DFT results

formula & symmetry & case & experiment & theory & remark & result \\
\hline
V-Mo compound V₆Mo & R-3, #148 & (11-20)-oriented surface, 11.1 Å slab & - & r2SCAN+SOC & - & work function Φ 4.2 eV \\
zirconium molybdenum oxide ZrMoO₄ & I4₁/amd, #141 & (110)-oriented surface, 8.8 Å slab & - & r²SCAN & - & E_vac − E_CBM 3.0 eV \\
Ag-Ga-Sn compound Ag₁₂Ga₃Sn & P4/mmm, #123 & neutral Ag vacancy (site 2 of 5), vs. pure elements, 32 atoms/cell & - & r²SCAN & - & E_form 0.5 eV \\
La-Ru-Co compound La₂RuCo₃ & P6₃/mmc, #194 & - & - & PET-OMat-S (machine-learned potential) & - & lowest zone-center optical phonon frequency (negative if imaginary) 37.47 cm-1 \\
rhodium nickel silicide RhNi₃Si₂ & Pmc2₁, #26 & (010)-oriented surface, 13.8 Å slab & - & HSE & doubtful & work function Φ 4.6 eV \\
cesium lithium arsenide Cs₃Li₃As₂ & R-3m, #166 & S replacing As, substitution level 1/8 & - & HSE & doubtful: it includes the strain energy of another functional's geometry & substitutional energy -0.5 eV \\
MgZr2 & - & (10-11) film, about 14 Å thick, with Ca for the outermost Mg & - & r²SCAN & - & work function Φ 3.4 eV \\
calcium palladium antimonide Ca₂Pd₃Sb & P6₃/mmc, #194 & - & - & r²SCAN & - & average volume per atom 20 Å³ per atom \\
tantalum ruthenium silicide TaRuSi & Pnma, #62 & neutral Si vacancy, calculated in a cell of 24 atoms & - & r²SCAN & - & mean radial shift ⟨Δr⟩ of the defect's first neighbours (negative if inward) -0.117 Å; maximum displacement of a host atom from its unrelaxed position 0.261 Å \\
β-indium monoselenide & - & Fe replacing In, substitution level 1/16 & - & rVV10 & - & substitutional energy 1.7 eV \\
Sr-Ca compound Sr₇Ca₃ & P-1, #2 & - & - & HSE12s & - & average DOS within approximately ±0.2 eV of the Fermi level 1.067 states/eV per atom \\
chrome carbide & R-3c, #167 & - & Cr3C2 (Pnma): band gap 0 eV (metallic, no gap) & HSE & - & calculated VBM–CBM gap 0.0 eV \\
Pb3SeTe2 & Pmmn & (010) surface, 6.4 Å film & - & HSE12 & - & E_vac − E_CBM 3.0 eV \\
ilmenite-type LiNbO3 & R-3 & - & LiNbO3 (R3c): optical gap 3.83 eV (optical absorption) & DSH & - & calculated largest eigenvalue gap in the neighborhood of the Fermi level 6.804 eV; calculated occupied-unoccupied gap 6.804 eV \\
Ru-Rh-Al compound Ru₅Rh₂Al₇ & P2/m, #10 & Fe replacing Rh, substitution level 1/4 & - & r2SCAN+rVV10 & - & average DOS within approximately ±0.4 eV of the Fermi level 0.492 states/eV per atom; spin polarization around the Fermi energy -5.22 %; net spin magnetization integrated over the cell 3.612 μ_B; maximum site-projected spin moment 3.031 μ_B \\
Mo4SSe5Te2 & P3m1 & neutral Mo vacancy (site 3 of 4), 36-atom cell, from the pure elements & - & SCAN+rVV10 & doubtful: it includes the strain energy of another functional's geometry & E_form 5.5 eV \\
Ag-Au-Sn compound Ag₃Au₅Sn₈ & C2/m, #12 & - & - & r²SCAN & - & average distance between Au and its 8 nearest neighbours 2.857 Å; average distance between Ag and its 8 nearest neighbours 2.865 Å \\
ilmenite nickel titanate & - & Cl replacing O, substitution level 1/24 & - & HSE & not the ground state; doubtful: it includes the strain energy of another functional's geometry & substitutional energy 4.1 eV \\
Ag-Cu-Zn compound AgCu₂Zn₃ & P4/mmm, #123 & (110)-oriented surface, 8.0 Å slab & - & WC & - & E_surf 1.7 J/m2 \\
tantalum diarsenide & I4/mmm, #139 & (001)-oriented surface, 8.5 Å slab & - & r²SCAN & - & average DOS within approximately ±0.2 eV of the Fermi level 0.487 states/eV per atom \\
Sc5Ir4In & P4/mmm & - & - & PET-OMat-S (machine-learned potential) & - & lowest zone-center optical phonon frequency (negative if imaginary) 40.88 cm-1 \\
V-Mo compound VMo & Pm-3m, #221 & (110)-oriented surface, 8.6 Å slab & - & HSE & - & average DOS within approximately ±0.2 eV of the Fermi level 0.645 states/eV per atom \\
Ca2Ir3Si & R-3m & - & - & GGA-PBEsol & - & average DOS within approximately ±0.4 eV of the Fermi level 0.675 states/eV per atom \\
Zn₅S₂SeTe₂ & R3m, #160 & - & - & N12 & - & conduction-band effective mass 0.12 m_0 \\